Calculated properties

[DFT (r2SCAN)] trigonal Cu₃Al [P3m1], gallium substituting for aluminum (Ga_Al) (site 1 of 2), 25% Ga doping (remark: doubtful: differences from other cells or methods may come from unequal k-meshes, smearings or other settings): a-axis length = 2.640 Å, unit-cell parameter c = 16.39 Å
[TM] half-Heusler MnPtSn: volume per atom = 19.3 Å³/atom; vs measured: volume = 20.48 Å³/atom (diffraction)